MgPbS2 (P4/mmm, tetragonal) by PET-MAD-S 1.6 (machine-learned potential) => C44 25.10 GPa, Voigt-Reuss-Hill Poisson ratio ν_VRH 0.276, longitudinal wave speed cL in a polycrystal 4.537 km s⁻¹, polycrystalline shear wave velocity 2.523 km s⁻¹, Debye temperature derived from elastic moduli 294.5 K
delafossite AgInO2 (R-3m) by PET-OMat-S (machine-learned potential) => C44 9.84 GPa
PbBi6Se10 (R-3m) by PET-OMat-S+D3(BJ) (machine-learned potential) => C44 23.51 GPa
InCuAl2O4 (P-6m2) by DFT-PBE => C44 44.61 GPa, Voigt-Reuss-Hill Poisson ratio ν_VRH 0.271, longitudinal wave speed cL in a polycrystal 6.942 km s⁻¹, polycrystalline shear wave velocity 3.893 km s⁻¹, Debye temperature derived from elastic moduli 576.6 K
Nb2CoCuSn2 (P3m1) by PET-OMat-S (machine-learned potential) => C44 69.70 GPa, Voigt-Reuss-Hill Poisson ratio ν_VRH 0.315, longitudinal wave speed cL in a polycrystal 4.765 km s⁻¹, polycrystalline shear wave velocity 2.475 km s⁻¹, Debye temperature derived from elastic moduli 319.2 K
LiAg2Al (Fm-3m, cubic) by optB88-vdW => C44 52.91 GPa, Voigt-Reuss-Hill Poisson ratio ν_VRH 0.311, longitudinal wave speed cL in a polycrystal 4.238 km s⁻¹, polycrystalline shear wave velocity 2.219 km s⁻¹, Debye temperature derived from elastic moduli 294.3 K
CuRu3Al2 (P-3m1, trigonal) by PET-OMat-S (machine-learned potential) => C44 76.39 GPa, Voigt-Reuss-Hill Poisson ratio ν_VRH 0.309, longitudinal wave speed cL in a polycrystal 6.071 km s⁻¹, polycrystalline shear wave velocity 3.193 km s⁻¹, Debye temperature derived from elastic moduli 448.3 K
Na4ZnTe2Cl2 (I4/mmm) by SevenNet-l3i5 (machine-learned potential) => C44 7.04 GPa
Sc2O2Te (I4/mmm, tetragonal) by SevenNet-0 (machine-learned potential) => C44 17.10 GPa, Voigt-Reuss-Hill Poisson ratio ν_VRH 0.318, longitudinal wave speed cL in a polycrystal 4.779 km s⁻¹, polycrystalline shear wave velocity 2.469 km s⁻¹, Debye temperature derived from elastic moduli 322.7 K
MgCo6Sn6 (P6/mmm, hexagonal) by MACE-MPA-0 (machine-learned potential) => C44 29.20 GPa, Voigt-Reuss-Hill Poisson ratio ν_VRH 0.328, longitudinal wave speed cL in a polycrystal 4.593 km s⁻¹, polycrystalline shear wave velocity 2.326 km s⁻¹, Debye temperature derived from elastic moduli 306.5 K
InScNP (P3m1, trigonal) by PET-OMat-S (machine-learned potential) => C44 22.69 GPa
Fe2Co3Ag3 (P4mm, tetragonal) by EAM (force field) => C44 80.76 GPa
face-centered cubic gold by DFT-PBEsol => C44 36.67 GPa [experiment: C44 42 GPa (fcc)]
face-centered cubic aluminium by rVV10 => C44 39.09 GPa, Voigt-Reuss-Hill Poisson ratio ν_VRH 0.313, longitudinal wave speed cL in a polycrystal 6.734 km s⁻¹, polycrystalline shear wave velocity 3.515 km s⁻¹, Debye temperature derived from elastic moduli 461.2 K [experiment: C44 28 GPa (fcc, single crystal, 298 K), Poisson's ratio 0.345 (isotropic), longitudinal speed of sound 6374 m/s, or 6.374 km/s (293 K), transverse speed of sound 3100 m/s (fcc, 293 K), Debye temperature 398 K (calorimetric, fitted to heat capacity curve)]
trigonal tellurium by PET-OMat-S (machine-learned potential) (remark: doubtful: it relaxed to a cell whose proportions differ from the given one's by over 8%) => C44 22.79 GPa, Voigt-Reuss-Hill Poisson ratio ν_VRH 0.295, longitudinal wave speed cL in a polycrystal 2.570 km s⁻¹, polycrystalline shear wave velocity 1.387 km s⁻¹, Debye temperature derived from elastic moduli 140.6 K [experiment: C44 31.8 GPa (single crystal), Poisson's ratio 0.33 (hexagonal), longitudinal speed of sound 2610 m/s, transverse speed of sound 1.41 km/s (polycrystal, 98% dense, ultrasonic pulse-echo), Debye temperature 153 K (trigonal)]
RuNiAg2 (P4/mmm, tetragonal) by PET-OMat-S (machine-learned potential) => C44 63.63 GPa, Voigt-Reuss-Hill Poisson ratio ν_VRH 0.363, longitudinal wave speed cL in a polycrystal 4.221 km s⁻¹, polycrystalline shear wave velocity 1.956 km s⁻¹, Debye temperature derived from elastic moduli 266.2 K
TiSiC2 (P3m1, trigonal) by SevenNet-0 (machine-learned potential) => C44 51.89 GPa, Voigt-Reuss-Hill Poisson ratio ν_VRH 0.343, longitudinal wave speed cL in a polycrystal 8.853 km s⁻¹, polycrystalline shear wave velocity 4.330 km s⁻¹, Debye temperature derived from elastic moduli 637.8 K
osbornite (titanium(III) nitride) by DFT-PBE => C44 165.4 GPa [experiment: C44 163 GPa (cubic)]
HfTaNi6 (P-6m2, hexagonal) by MACE-MPA-0 (machine-learned potential) => C44 78.00 GPa, Voigt-Reuss-Hill Poisson ratio ν_VRH 0.312, longitudinal wave speed cL in a polycrystal 5.244 km s⁻¹, polycrystalline shear wave velocity 2.741 km s⁻¹, Debye temperature derived from elastic moduli 392.2 K
MgZnSe2 (R3m) by PET-OMAD-S (machine-learned potential) => C44 15.49 GPa
Ni3Au2CuSn6 (P-3m1, trigonal) by PET-OMat-S (machine-learned potential) => C44 47.32 GPa, Voigt-Reuss-Hill Poisson ratio ν_VRH 0.323, longitudinal wave speed cL in a polycrystal 3.847 km s⁻¹, polycrystalline shear wave velocity 1.967 km s⁻¹, Debye temperature derived from elastic moduli 243.8 K
CaTa2O6 (calcium metatantalate) (P42/mnm, tetragonal) by SevenNet-0 (machine-learned potential) => C44 47.23 GPa, Voigt-Reuss-Hill Poisson ratio ν_VRH 0.320, longitudinal wave speed cL in a polycrystal 6.117 km s⁻¹, polycrystalline shear wave velocity 3.149 km s⁻¹, Debye temperature derived from elastic moduli 447.0 K
Cu2GaAlO4 (P-3m1, trigonal) by MACE-MPA-0 (machine-learned potential) => C44 35.18 GPa
NaCl-type aluminum monophosphide by optB88-vdW => C44 46.20 GPa